Computed values

1. SnSSe (P3m1), P3m1 order with 10% unlike pairs: r²SCAN+D3(BJ) cell volume per atom 24.6 A^3/atom
2. B₂NSb (R3m): DFT (LDA) cell volume per atom 11.7 A^3/atom
3. cubic perovskite SrSnO₃: DFT-PBEsol cell volume per atom 13.3 A^3/atom; vs expt.: SrSnO3 (Pnma): volume 13.07 Å³/atom (diffraction)
4. ordered Ge₀.₅Si₀.₅O₂ (C222₁): SevenNet-l3i5+D3(BJ) (machine-learned potential) cell volume per atom 14.1 A^3/atom
5. CsCl-type RuAl: DFT-r2SCAN cell volume per atom 13.3 A^3/atom; vs expt.: volume 13.39 Å³/atom (diffraction)
6. FePd (Pm-3m): DFT (LDA) (remark: not the ground state) cell volume per atom 13.0 A^3/atom
7. GeS (R3m): DFT-PBE cell volume per atom 21.1 A^3/atom; vs expt.: GeS (Pnma): volume 20.48 Å³/atom (diffraction)
8. Hf2Zr3Se10 (C2/m): PET-OMAD-S (machine-learned potential) cell volume per atom 21.2 A^3/atom
9. CoAgAl₂ (P4/mmm), -2.4% biaxial strain in the (001) plane: DFT-PBEsol cell volume per atom 13.5 A^3/atom
10. rocksalt HfN (Fm-3m), -1.6% biaxial strain in the (001) plane: DFT-r2SCAN cell volume per atom 11.3 A^3/atom; vs expt.: unstrained HfN (Fm-3m): volume 11.53 Å³/atom (diffraction)
11. anatase-type SnO₂ (I4₁/amd), +3% uniaxial strain along [001]: PBE+D3 cell volume per atom 14.0 A^3/atom; vs expt.: unstrained SnO2 (P42/mnm): volume 11.97 Å³/atom (diffraction)
12. Fe₃Co₂Ni₇ (P-4m2), +1.2% biaxial strain in the (001) plane: MEAM (force field) cell volume per atom 11.4 A^3/atom
13. AlIn₂Ga₃N₆ (Cm): GFN1-xTB (tight binding) cell volume per atom 14.1 A^3/atom
14. Sr₂GaTaO₆ (I4/m): SevenNet-l3i5 (machine-learned potential) cell volume per atom 12.7 A^3/atom; vs expt.: volume 12.27 Å³/atom (298 K, diffraction)
15. Nb₃Mo₃Al₂ (R32), -2% biaxial strain in the (0001) plane: PET-OMat-S (machine-learned potential) cell volume per atom 16.2 A^3/atom
16. vacancy-ordered double perovskite K₂PtBr₆: vdW-DF-cx cell volume per atom 29.9 A^3/atom; vs expt.: volume 30.80 Å³/atom (diffraction)